NdVO4 (I41/amd): theory against experiment

Lattice constant a
- calculated, BLYP: 7.493 Å
- calculated, r2SCANh: 7.344 Å
- calculated, BEEF-vdW: 7.447 Å
- calculated, DFT-LDA: 7.264 Å
- calculated, PBE+D3: 7.368 Å
- calculated, HSE: 7.358 Å
- calculated, B3LYP: 7.417 Å
- calculated, GGA-PBE: 7.419 Å
- calculated, HSE06+D3: 7.291 Å
- calculated, r2SCAN+D4: 7.342 Å
- calculated, vdW-DF-cx: 7.347 Å
- calculated, GGA-PBEsol: 7.333 Å
- calculated, PBE0: 7.357 Å
- calculated, r²SCAN: 7.36 Å
- expt.: 7.329 Å (zircon)
- expt.: 7.331 Å (zircon, powder XRD Rietveld)
- expt.: 7.31 Å (ZrSiO4 type)
- expt.: 7.331 Å (powder)

Static dielectric constant
- calculated, r²SCAN: 10.6
- expt.: 12 (polycrystal, 96% dense, microwave dielectric measurement)

Lattice constant c
- calculated, AM05: 6.389 Å
- calculated, BLYP: 6.534 Å
- calculated, HSE: 6.415 Å
- calculated, r2SCAN+rVV10: 6.428 Å
- calculated, PBE0: 6.416 Å
- calculated, vdW-DF3-opt2: 6.436 Å
- calculated, GGA-PBE: 6.459 Å
- calculated, GGA-PBEsol: 6.387 Å
- calculated, r2SCAN0: 6.408 Å
- calculated, optB88-vdW: 6.464 Å
- calculated, revPBE: 6.493 Å
- calculated, r²SCAN: 6.436 Å
- calculated, rev-vdW-DF2: 6.445 Å
- calculated, DFT-LDA: 6.34 Å
- expt.: 6.43 Å (diffraction)
- expt.: 6.436 Å (powder)

Highest zone-center phonon (calculated without LO-TO splitting)
- calculated, GGA-PBE: 862 cm⁻¹
- calculated, DFT-LDA: 905 cm⁻¹
- calculated, r2SCAN+D4: 903 cm⁻¹
- calculated, r²SCAN: 898 cm⁻¹
- calculated, revPBE+D3: 876 cm⁻¹
- calculated, optB86b-vdW: 874 cm⁻¹
- calculated, PBE0: 924 cm⁻¹
- calculated, PBE+U: 861 cm⁻¹
- calculated, rev-vdW-DF2: 875 cm⁻¹
- calculated, GGA-PBEsol: 884 cm⁻¹
- calculated, revPBE: 847 cm⁻¹
- calculated, r2SCANh: 918 cm⁻¹
- calculated, HSE: 922 cm⁻¹
- calculated, vdW-DF2: 835 cm⁻¹
- expt.: 871 cm⁻¹ (zircon, single crystal, 298 K, A1g, highest Raman-active mode)
- expt.: 871.1 cm⁻¹ (Raman)

Band gap
- calculated, r2SCAN+U, with Nd³⁺ and U = 5 eV, on the r2SCAN structure: 3.35 eV
- expt.: 3.72 eV (zircon, single crystal, optical absorption)

Volume
- calculated, GGA-PBEsol: 14.34 Å³/atom
- calculated, optB88-vdW: 14.65 Å³/atom
- calculated, PBE+U: 14.87 Å³/atom
- calculated, r2SCAN+D3: 14.42 Å³/atom
- calculated, PBE0: 14.47 Å³/atom
- calculated, r2SCAN+D4: 14.44 Å³/atom
- calculated, r2SCAN0: 14.31 Å³/atom
- calculated, r²SCAN: 14.54 Å³/atom
- calculated, DFT-LDA: 13.94 Å³/atom
- calculated, HSE: 14.47 Å³/atom
- calculated, BLYP: 15.29 Å³/atom
- calculated, revTPSS: 14.61 Å³/atom
- calculated, GGA-PBE: 14.81 Å³/atom
- calculated, B3LYP: 14.85 Å³/atom
- expt.: 14.39 Å³/atom (diffraction)